Calculated properties

With HISS, we obtain for Ga3PAs2 (#44) a computed smallest direct gap of 2.212 eV. Calculations on Ca2AuNi2 (#71) (in the Ca2RhNi2 lattice) with GGA-PBEsol yield a phonon-limited resistivity at 300 K of 15.5 μΩ cm. With r²SCAN, we obtain for wurtzite-kesterite Cu2ZnSiS4 ((001) in-plane biaxial strain of +1.5%) a volume of 18.3 Å³ per atom. When unstrained Cu2ZnSiS4 (Pmn21) is measured, the volume is 18.26 Å³/atom (296 K, diffraction). Calculations on Pt2CuAl (P4/mmm) with RPA@r2SCAN yield a formation energy of -0.73 eV per atom.